First-principles data

Al2SeS, 2D sheet, isotropic in-plane strain of +3% by r2SCAN -> CBM depth below vacuum 3.87 eV
MnSe (space group F-43m), spins alternating (111) planes by r2SCAN -> average volume per atom 25.1 Å³ per atom; vs experiment: MnSe (F-43m): volume = 24.64 Å³/atom (diffraction)
Y2ZrNi4Si6 (space group I4/mmm, tetragonal) by PBE -> heat of formation -0.67 eV/atom
berlinite AlPO4, (0001) plane strained biaxially by -2% by HSE06@PBE -> theoretical energy gap 7.46 eV; vs experiment: unstrained AlPO4 (phase not stated): optical gap = 8.1 eV